DFT results

[MACE-MPA-0 (machine-learned potential)] Rh4CuNiAl6 (C2/m): Hill-averaged shear modulus GH = 78.63 GPa, VRH Young's modulus = 205.9 GPa, Poisson's ratio from the Hill-averaged bulk and shear moduli = 0.309, polycrystalline P-wave velocity = 6.265 km/s, transverse sound velocity vt of the polycrystalline aggregate = 3.292 km/s, θD from elastic constants = 463.0 K
[v2-sregTM] S2Sc2Se (R3m): electron effective mass m* = 0.62 m_0
[r2SCAN+rVV10] PoBiBr (P3m1), +3% uniaxial strain along [11-20]: electron effective mass m* = 0.14 m_0
[r2SCAN] thallium rubidium lanthanum oxide (TlRbLa2O4) (P-6m2), with the lattice vectors of CsRbLa2O4: Hill-averaged shear modulus GH = 21.51 GPa, VRH Young's modulus = 57.53 GPa, elastic stiffness c11 = 129.4 GPa, elastic stiffness c12 = 63.39 GPa, elastic stiffness c13 = 21.12 GPa
[r2SCAN] Cu2CdSnSe4 (Pmm2), +4.5% shear strain between [001] and [010]: average distance from each atom to its closest neighbor = 2.452 Å, shortest bond length from Se to its first coordination sphere = 2.389 Å, longest Se bond length in the first coordination shell = 2.726 Å
[r2SCAN] ordered Mg0.25Hg0.75Te (R3m) (remark: doubtful: the gap is so narrow that the bands may be crossed or inverted): computed Eg^dir = 0.018 eV
[PBEsol] tantalum vanadium boride (TaV3B4) (Pm): electronic density of states near the Fermi level (within about 0.4 eV) = 0.314 states/eV per atom, energy relative to the Cm ordering = -4.688 meV per atom
[LAK] full-Heusler Ru2SiTi, uniaxially strained by +0.5% along [110]: cell volume per atom = 13.7 Å^3/atom
[MACE-MPA-0 (machine-learned potential)] CrKO8S2 (P-3): compression modulus = 34 GPa
[PBEsol] alpha-Fe2O3 (R-3c), at 5 GPa: net magnetic moment μ = 0.40 μB/atom [measured: Fe2O3 (α (hematite), R-3c) at ambient pressure: saturation moment per atom = 0.002 μB (in a saturating field, along perpendicular to [111], weak ferromagnetic moment of canted antiferromagnet)]
[r2SCAN] AlAs2Ga4P3 (Imm2): a-axis lattice constant = 3.921 Å, cell length b = 19.59 Å, c-axis length = 5.536 Å, D_calc = 4.285 g/cm^3, average distance from each atom to its closest neighbor = 2.379 Å
[LDA] orthorhombic barium metasilicate: computed Eg^dir = 4.657 eV
[WC] potassium lanthanum niobium oxide (KLa2NbO6) (R3) (remark: doubtful): hole effective mass mh* harmonically averaged over directions = 2.916 m_0
[PET-OMat-S (machine-learned potential)] vanadium indium oxide (V2InO6) (C2/m), biaxial ε∥ = +1.5%, (001) plane: cell volume per atom = 12.1 Å^3/atom
[r2SCAN+D3(BJ)] platinum niobium selenide (PtNb2Se6) (C2/m), biaxial ε∥ = -0.8%, (010) plane: a-axis lattice constant = 12.44 Å, cell length b = 3.391 Å, c-axis length = 10.34 Å, D_calc = 7.275 g/cm^3, average distance from each atom to its closest neighbor = 2.521 Å, shortest bond length from Se to its first coordination sphere = 2.444 Å
[HSE06] SrZnF4 (I41/a), +1.5% biaxial strain in the (100) plane: computed Eg^dir = 7.531 eV, median photon energy hν for optical transitions = 16.16 eV
[MS2] Al2Au2SeTe3 (C2) (remark: doubtful: it includes the strain energy of another functional's geometry): formation enthalpy = -0.33 eV/atom
[PET-MAD-S 1.6 (machine-learned potential)] Zr2Si (Pnma), +1.2% biaxial strain in the (001) plane: cell volume per atom = 20.2 Å^3/atom [measured: unstrained Zr2Si (I4/mcm): volume = 19.39 Å³/atom (diffraction)]
[r2SCAN] Sr4AuCu3 intermetallic (Pmm2), with the lattice vectors of Ca4AuCu3: average distance from each atom to its closest neighbor = 2.797 Å, mean bond length between the Sr site and its 7 nearest neighbours = 3.105 Å
[optB86b-vdW] Ag4Sn intermetallic (C2/m) (remark: doubtful: it includes the strain energy of another functional's geometry): formation enthalpy = -0.02 eV/atom
[HSE12s] scandium nickel gallium oxide (Sc2NiGaO6) (R3), with the lattice vectors of Sc2NiAlO6: computed energy band gap = 0.00 eV
[OFR2] Cs2CuKRb2Sb2 (R-3m): electron effective mass m* = 0.21 m_0
[r2SCAN] MgTi3Ru4 intermetallic (R-3m), biaxial ε∥ = +1%, (0001) plane: a-axis lattice constant = 4.393 Å, c-axis length = 20.91 Å, D_calc = 8.159 g/cm^3, average distance from each atom to its closest neighbor = 2.597 Å, shortest bond length from Ru to its first coordination sphere = 2.533 Å, longest Ru bond length in the first coordination shell = 3.060 Å
[HSE06] HfPdMn intermetallic (I4mm): cell volume per atom = 17.5 Å^3/atom
[MACE-MPA-0 (machine-learned potential)] Ti4MnPd3 (P4/mmm): lowest q = 0 optical phonon frequency ν_opt (minus sign if imaginary) = 51.83 1/cm
[sX-LDA] Ag2S2SiTe2Zn (C2) (remark: doubtful: it includes the strain energy of another functional's geometry): energy relative to the Fmm2 ordering = -6.651 meV per atom
[MACE-MPA-0 (machine-learned potential)] CoAu2Sn4 (C2/m): lowest q = 0 optical phonon frequency ν_opt (minus sign if imaginary) = 43.10 1/cm
[PET-OMAD-S (machine-learned potential)] Br4Cl2Ga2Pd (I4/mmm) (remark: without LO-TO splitting): highest optical phonon frequency at Γ = 353 1/cm
[LDA] Ag3Cu3Sn2 intermetallic (R3m), 1.5 GPa: electronic density of states near the Fermi level (within about 0.2 eV) = 0.221 states/eV per atom
[r2SCAN] digallium pentatelluride (Ga2Te5) (I4/m), uniaxially strained by +3% along [100] (remark: doubtful): hole effective mass mh* harmonically averaged over directions = 0.436 m_0
[PBEsol+DMFT] CrS (P63/mmc) (remark: not the ground state): long-time d-shell moment in the paramagnet (maximum over sites) = 3.866 μ_B, max. d-shell μ_inst = 4.013 μ_B
[GLLB-SC] S4SnTe (P2/m): electron effective mass m* = 0.50 m_0